[r²SCAN] Ni5Pt4 (space group I4/mmm): rigidity modulus = 79.9 GPa, E-modulus = 214 GPa, Poisson's ratio (μ) = 0.34, mass per unit volume = 15.3 g cm⁻³, incompressibility K = 219 GPa, universal anisotropy index A^U = 0.43
[r²SCAN] LaBi2TaO7 (space group No. 74): avg. Bader charge (La) = 2.18 e, avg. Bader charge (Bi) = 1.98 e, avg. Bader charge (Ta) = 3.04 e, avg. Bader charge (O) = -1.31 e
[HSE06] MgTa2O6 (space group P321): calculated direct band gap = 5.17 eV, calculated band gap in the presence of spin-orbit coupling = 5.12 eV, calculated smallest direct gap including spin–orbit coupling (SOC) = 5.16 eV; vs measured: MgTa2O6 (P42/mnm): optical gap = 4.28 eV (at an unstated temperature, from the absorption edge in transmission, on a single crystal), band gap = 4.28 eV (absorption edge in optical transmission)
[r2SCAN+rVV10] La5GaSe8 (space group No. 82): m* of holes parallel to the (001) plane = 0.58 m0, hole eff. mass (c direction) = 3.6 m0
[r2SCAN+U shifted to the HSE06 gap] K4CeHo3O8 (space group No. 166): long-wavelength refractive index = 1.80, ε_inf = 3.24, n at 589 nm = 1.83, double refraction at long wavelengths = 0.071, 589 nm birefringence = 0.071, threshold energy for direct absorption of 1 per micrometer = 3.24 eV
[r2SCAN+rVV10] Ba3La3YTe8 (space group No. 166): unscreened Drude plasma frequency ħω_p = 2.57 eV, lowest-energy plasmon = 1.05 eV, width of the transparent region above the plasmon frequency = 0.32 eV, solar absorptance αs (opaque) = 76 %, visible light transmission (VLT) through a 10 nm film = 86 %, spectral extent of optical hyperbolicity = 0.00 eV
[r²SCAN] Rb2AgLuF6 (space group No. 225): average electron effective mass = 0.53 m0
[r²SCAN] La2Mo2O9 (space group P1): mean Bader basin volume V_Bader of La = 18.2 Å^3, mean Bader basin volume V_Bader of Mo = 10.1 Å^3, mean Bader basin volume V_Bader of O = 14.5 Å^3
[r²SCAN] LuGa(BO3)2 (space group No. 148): EFG tensor eigenvalue Vzz for Lu = -14.6 ×10²¹ V/m², quadrupole asymmetry parameter for lutetium = 0.00, magnitude of the Lu quadrupole coupling constant = 1231 MHz, frequency of the uppermost Lu NQR line = 264 MHz, EFG tensor eigenvalue Vzz for Ga = -0.83 ×10²¹ V/m², quadrupole asymmetry parameter for gallium = 0.00
[r²SCAN] La4Ni2InGe4 (space group No. 12): avg. Bader charge (La) = 1.38 e, avg. Bader charge (Ni) = -0.53 e, avg. Bader charge (In) = -0.59 e, avg. Bader charge (Ge) = -0.97 e
[r²SCAN] MoRh6Pt (space group No. 123) (remark: metallic, and in good metals electrons carry most of the heat): B/G = 1.90, longitudinal elastic wave velocity (vl) = 6.00 km/s, vt = 3.33 km/s, average sound velocity = 3.71 km/s, Debye temperature = 458 K, minimum lattice thermal conductivity = 1.2 W/(m K)
[r²SCAN] CaMg2(PO4)2 (space group No. 147): electron density-of-states effective mass = 0.51 m0, CB effective density of states at room temperature = 9.2e+18 cm⁻³, energy separation between the two lowest conduction bands = 2.21 eV, mh* = 8.1 m0, mh* (DOS) = 15 m0, NV (300 K) = 1.5e+21 cm⁻³